orthorhombic Cu6GaSn (Pmm2), +0.8% biaxial strain parallel to (001) by PBEsol -> unit-cell edge length a 4.274 Å, b lattice parameter 5.382 Å, lattice parameter c 4.538 Å, crystallographic density Dx 9.061 g/cm3, ⟨dNN⟩ 2.572 Å, shortest Sn nearest-neighbour distance 2.663 Å
tetragonal Na4SnS4 (P-421c), uniaxially strained by -1% along [110] by PBE -> unit-cell edge length a 7.905 Å, lattice parameter c 7.013 Å, crystallographic density Dx 2.568 g/cm3, ⟨dNN⟩ 2.600 Å, shortest S nearest-neighbour distance 2.428 Å, first-shell S bond distance (max.) 2.428 Å; vs lab value: unstrained Na4SnS4 (P-421c): a = 7.842 Å (single crystal, 296 K, single-crystal X-ray diffraction); unstrained Na4SnS4 (tetragonal, P-421c): density 2.64 g/cm³ (directly measured)
hexagonal Ga3NSe3 (P-62m), pressure: 4.5 GPa by PBE+D3(BJ) -> unit-cell edge length a 7.079 Å, lattice parameter c 3.587 Å, crystallographic density Dx 4.908 g/cm3, ⟨dNN⟩ 2.042 Å, shortest Ga nearest-neighbour distance 1.840 Å, first-shell Ga bond distance (max.) 1.840 Å
monoclinic Li2VCrO4 (C2/m), uniaxially strained by +1.5% along [001] by PBE -> unit-cell edge length a 9.903 Å, b lattice parameter 2.896 Å, lattice parameter c 5.044 Å, crystallographic density Dx 4.206 g/cm3, ⟨dNN⟩ 2.035 Å, shortest O nearest-neighbour distance 2.005 Å
orthorhombic ScPb2TaO6 (Amm2), +1.2% biaxial strain parallel to (010) by PBEsol -> unit-cell edge length a 8.183 Å, b lattice parameter 5.717 Å, lattice parameter c 5.909 Å, crystallographic density Dx 8.847 g/cm3, ⟨dNN⟩ 2.042 Å, shortest Sc nearest-neighbour distance 2.002 Å
beta-WP2, uniaxially strained by +1.2% along [100] by LDA -> unit-cell edge length a 3.171 Å, b lattice parameter 11.06 Å, lattice parameter c 4.917 Å, crystallographic density Dx 9.471 g/cm3, ⟨dNN⟩ 2.258 Å, shortest W nearest-neighbour distance 2.466 Å; vs lab value: WP2 (orthorhombic Cmc2_1, Cmc21): a = 3.164, c = 4.98 Å (powder X-ray diffraction, on the paper's own axes); unstrained WP2 (MoP2 type, Cmc21): density 9.17 g/cm³
monoclinic Ni3Sb2PBr (C2), uniaxially strained by +0.75% along [100] by PBEsol -> unit-cell edge length a 11.16 Å, b lattice parameter 7.790 Å, lattice parameter c 7.843 Å, crystallographic density Dx 7.317 g/cm3, ⟨dNN⟩ 2.322 Å, shortest Br nearest-neighbour distance 2.345 Å
Sc2TaVAl2As2 (Pm), at 3 GPa by PBEsol -> unit-cell edge length a 5.184 Å, b lattice parameter 3.738 Å, lattice parameter c 6.723 Å, crystallographic density Dx 6.701 g/cm3, ⟨dNN⟩ 2.564 Å, shortest V nearest-neighbour distance 2.594 Å
MgNi2P (Pnma), +1% uniaxial strain along [001] by PBEsol -> unit-cell edge length a 6.355 Å, b lattice parameter 6.268 Å, lattice parameter c 5.020 Å, crystallographic density Dx 5.735 g/cm3, ⟨dNN⟩ 2.321 Å, shortest Ni nearest-neighbour distance 2.228 Å; vs lab value: MgNi2P (Pnma): a = 6.477, b = 6.364, c = 5.001 Å (Guinier X-ray powder diffraction, on the paper's own axes)
orthorhombic Sn7Si3 (Imm2), -2% biaxial strain parallel to (001) by PBEsol -> unit-cell edge length a 3.735 Å, b lattice parameter 5.577 Å, lattice parameter c 22.62 Å, crystallographic density Dx 6.451 g/cm3, ⟨dNN⟩ 2.740 Å, shortest Sn nearest-neighbour distance 2.733 Å
AlMoN2 (P-3m1), at 3 GPa by PBEsol -> unit-cell edge length a 2.814 Å, lattice parameter c 5.258 Å, crystallographic density Dx 6.954 g/cm3, ⟨dNN⟩ 2.047 Å, shortest Mo nearest-neighbour distance 2.184 Å, first-shell Mo bond distance (max.) 2.184 Å
W2MoS6, free-standing 2D crystal by PBEsol -> unit-cell edge length a 3.143 Å, b lattice parameter 16.33 Å, ⟨dNN⟩ 2.395 Å, vertical height h between the lowest and highest atoms 3.135 Å, shortest S nearest-neighbour distance 2.390 Å, first-shell S bond distance (max.) 2.401 Å
rhombohedral Ti5Al2C3 (R-3m) by PBEsol -> unit-cell edge length a 3.047 Å, lattice parameter c 48.18 Å, crystallographic density Dx 4.236 g/cm3, ⟨dNN⟩ 2.243 Å, shortest C nearest-neighbour distance 2.058 Å, first-shell C bond distance (max.) 2.176 Å; vs lab value: a = 3.064, c = 48.23 Å (powder, X-ray diffraction)
tetragonal DyMnAl3 (P4/mmm) by PBE -> unit-cell edge length a 6.428 Å, lattice parameter c 6.477 Å
wurtzite GaAs (P63mc), uniaxially strained by -1.6% along [1-100] by PBEsol -> unit-cell edge length a 3.968 Å, lattice parameter c 6.624 Å, crystallographic density Dx 5.262 g/cm3, ⟨dNN⟩ 2.445 Å, shortest As nearest-neighbour distance 2.445 Å, first-shell As bond distance (max.) 2.470 Å; vs lab value: unstrained GaAs (F-43m): density 5.3161 g/cm³ (298 K, given as specific gravity); unstrained GaAs (P63mc): a = 3.989, c = 6.564 Å (powder)
tetragonal MgZn3O4 (I-42m), +2.4% biaxial strain parallel to (001) by PBEsol -> unit-cell edge length a 4.663 Å, lattice parameter c 8.746 Å, crystallographic density Dx 4.967 g/cm3, ⟨dNN⟩ 1.976 Å, shortest Mg nearest-neighbour distance 1.973 Å, first-shell Mg bond distance (max.) 1.973 Å
Mo2SSe3 (P-3m1) by PBE+D3(BJ) -> unit-cell edge length a 3.244 Å, lattice parameter c 25.14 Å, crystallographic density Dx 6.679 g/cm3, ⟨dNN⟩ 2.486 Å
rhombohedral Pd3Cu3Sn2 (R-3m), pressure: 4 GPa by r2SCAN -> unit-cell edge length a 4.337 Å, lattice parameter c 21.65 Å, crystallographic density Dx 10.56 g/cm3, ⟨dNN⟩ 2.627 Å, shortest Pd nearest-neighbour distance 2.637 Å, first-shell Pd bond distance (max.) 3.081 Å
HfGeZr2O8 (P-42m) by PBE -> unit-cell edge length a 5.091 Å, lattice parameter c 5.082 Å, crystallographic density Dx 7.080 g/cm3, ⟨dNN⟩ 1.972 Å
Lu2Pd2Pb (P4/mbm) by PBEsol -> unit-cell edge length a 7.669 Å, lattice parameter c 3.547 Å, crystallographic density Dx 12.26 g/cm3, ⟨dNN⟩ 2.835 Å; vs lab value: a = 7.693, c = 3.56 Å (diffraction)
orthorhombic TiTaGe4 (F222), +0.5% biaxial strain parallel to (100) by PBE -> unit-cell edge length a 5.048 Å, b lattice parameter 8.742 Å, lattice parameter c 8.921 Å, crystallographic density Dx 8.761 g/cm3, ⟨dNN⟩ 2.657 Å, shortest Ta nearest-neighbour distance 2.678 Å
trigonal Ta2Nb4C3 (P-3m1), uniaxially strained by +0.75% along [1-100] by PBE -> unit-cell edge length a 3.146 Å, lattice parameter c 14.92 Å, crystallographic density Dx 10.04 g/cm3, ⟨dNN⟩ 2.195 Å, shortest Ta nearest-neighbour distance 2.193 Å, first-shell Ta bond distance (max.) 2.202 Å
Sb6SSe4Te4, sheet by r2SCAN -> unit-cell edge length a 7.173 Å, b lattice parameter 12.43 Å, ⟨dNN⟩ 2.900 Å, vertical height h between the lowest and highest atoms 7.094 Å
YCo9Al2 (I41/amd) by PBE -> unit-cell edge length a 9.743 Å, lattice parameter c 6.421 Å